Ta2TiCrO8 (space group Imm2) by PET-OMat-S (machine-learned potential) -> bulk modulus 184 GPa
NiAg3 (space group Cmmm) by EAM (force field) -> volume 15.9 Å³ per atom
LaMnPS (space group P4/nmm), under 4 GPa by GGA-PBEsol -> net moment 0.42 μB per atom
silicon dioxide (SiO2) (space group C2) by r2SCAN+D4 -> calculated band gap 6.40 eV [experimental value: SiO2 (hexagonal, P3121): band gap = 8.9 eV (direct)]
LaLu2AlO6 (space group P3m1) by MACE-MPA-0 (machine-learned potential) (remark: without LO-TO splitting) -> top optical phonon 640 cm⁻¹
Ta2Nb5C7 (space group C2/m), ordered C2/m structure with 38% unlike-atom pairs by PET-OMat-S (machine-learned potential) -> energy of formation -0.56 eV per atom
SnGe3O8 (space group P2), -2% uniaxial deformation along [001] by GGA-PBEsol -> energy relative to the unstrained cell 3.981 meV/atom, uniaxial stress, positive in tension -6.150 GPa
CuGaCl4 (space group Cmmm), under 4 GPa by GGA-PBEsol -> volume 18.7 Å³ per atom [experimental value: CuGaCl4 (P-42c) at ambient pressure: volume = 24.90 Å³/atom (288 K, diffraction)]